We ran DFT (r2SCAN) on an interstitial H atom in Ta4BeB7 (tantalum beryllium boride) in P63/mmc and found that its binding energy of a single interstitial H atom is -2.11 eV, its volume change on inserting one H atom is 2.6 Å^3 and its M_tot(host cell + one H atom) − M_tot(host cell) is 0.00 μ_B. When the (112) Ag3AsO4 surface in I-42m is calculated with DFT (r2SCAN), the surface energy γ is 0.47 J m-2. We ran r2SCAN+rVV10 on Ba2HoInSe5 (barium holmium indium selenide) in Cmc21 and found that its atomic volume is 29.7 Å³/atom. We ran DFT (r2SCAN) on Co5Ni2Pt5 intermetallic in P21/m and found that its calculated density is 14.87 g/cm3, its energy relative to the most stable decomposition products is 19 meV atom⁻¹, its cohesive energy is 5.23 eV per atom and its Fermi-level density of states is 0.70 per eV per atom. We ran DFT (r2SCAN) on Ac2CuO4 (actinium copper oxide) in I4/mmm and found that its shear elastic modulus is 64 GPa and its modulus of elasticity in tension is 166 GPa. We ran DFT (r2SCAN) on BaSrPt2O6 in Pmmn and found that its elongation ratio of the Wulff shape is 1.06, its particle flatness (Wulff model) is 1.18, its area fraction of the dominant facet family in the Wulff shape is 29 %, its average surface energy of the equilibrium crystal shape is 1.14 J m-2, its formation energy at a particle size of 5 nm is -1.540 eV per atom and its sphericity (Wulff construction) is 0.92. When Pt2Si3 in Pnma is calculated with DFT (r2SCAN), the atomic volume is 16.0 Å³/atom. We ran DFT (r2SCAN) on the neutral Fe vacancy in FeNi5Rh2 intermetallic in I4/mmm (at the Fe-rich extreme) and found that its formation energy E_f is 1.95 eV. We ran DFT (r2SCAN) on YAlSi (yttrium aluminum silicide) in Cmcm and found that its atomic volume is 19.6 Å³/atom. In the lab, YAlSi (Cmcm) shows a volume of 19.57 Å³/atom (diffraction). When CuNbO3 (copper niobium oxide) in R-3 is calculated with DFT (r2SCAN), the magnetic moment is 0.00 μ_B/atom. We ran DFT (r2SCAN) on Lu2Ru2Sn in C2/c and found that its shear elastic modulus is 43 GPa and its modulus of elasticity in tension is 114 GPa. We ran DFT (r2SCAN) on K3Ti2ON3 in Pnma and found that its magnetic moment is 0.00 μ_B/atom. We ran r2SCAN+rVV10 on Y2CdSe4 (yttrium cadmium selenide) in Imma and found that its atomic volume is 26.7 Å³/atom. We ran rev-vdW-DF2 on Hg3Ti5Br10 in P21/m and found that its calculated density is 6.18 g/cm3 and its energy relative to the most stable decomposition products is 8 meV atom⁻¹. We ran r2SCAN+U on MgNi2O3 (magnesium nickel oxide) in P4/mmm and found that its calculated electronic band gap is 3.52 eV. We ran G₀W₀@r2SCAN on GaAsO4 in P2/c and found that its calculated G₀W₀ quasiparticle band gap is 6.49 eV. We ran DFT (r2SCAN) on the (112) surface of Ti2CuGa5 in P4/mmm (remark: on (112), next to Ti) and found that its H2 dissociation barrier relative to the adsorbed molecule at the r2SCAN level is 0.39 eV and its r2SCAN transition-state energy for H2 dissociation is -0.09 eV. We ran r2SCAN+rVV10 on the (100) surface of SrCaHf2O6 in P42mc and found that its surface energy γ is 1.54 J m-2. When TmAgSe2 (thulium silver selenide) in Pnma is calculated with HSE06 with spin-orbit coupling where it matters, averaged at 300 K, over all directions (remark: without spin-orbit coupling), the HSE06 mean hole effective mass mh* is 0.68 m_0. We ran r2SCAN+U on CdNi12O6(OH)10F4 in C2/m and found that its incompressibility is 89 GPa. We ran the study of a defect (r2SCAN, against HSE06's band edges) on an interstitial Ag atom in TiSn4O10 (titanium tin oxide) in P-1 and found that its defect formation energy (DFE) with EF at the center of the band gap, under defect-favoring growth conditions is 3.30 eV and its formation energy of interstitial Ag at mid-gap, referenced to elemental Ag is 3.30 eV. When Ba5Ge4S3 in P21/m is calculated with hybrid DFT (HSE06), the calculated minimum direct band gap is 1.42 eV and the calculated Eg^SOC is 1.26 eV. We ran r2SCAN+rVV10 on Li3SbAs2O9 in P-3 and found that its calculated minimum direct band gap is 4.05 eV. When orthorhombic Y2TiO5 is calculated with hybrid DFT (HSE06), the calculated minimum direct band gap is 5.33 eV. We ran hybrid DFT (HSE06) on Ba2O(O2) in Pbcn and found that its calculated minimum direct band gap is 4.03 eV. When In2(CN2)3 in P-31m is calculated with DFT (r2SCAN), the magnetic moment is 0.00 μ_B/atom. We ran DFT (r2SCAN) on the (21-30) Be2AlCN surface in P63cm and found that its surface energy γ is 2.04 J m-2. We ran DFT (r2SCAN) on Ag6Mo2O9 (silver molybdenum oxide) in R-3m and found that its calculated electronic band gap is 0.45 eV. We ran DFT (r2SCAN) on Si4O7S2 in C2/c and found that its calculated density is 2.25 g/cm3, its energy relative to the most stable decomposition products is 55 meV atom⁻¹ and its cohesive energy is 5.89 eV per atom. We ran DFT (r2SCAN) on KNaBa4Ir2O12 in P-1 and found that its magnetic moment is 0.00 μ_B/atom. We ran hybrid DFT (HSE06) on KCuIr2S4 in P-3m1 and found that its heat of formation is -0.69 eV per atom. When the (11-20) face of Lu3Pd4 intermetallic in R-3 is calculated with r2SCAN+rVV10, the surface energy γ is 1.65 J m-2.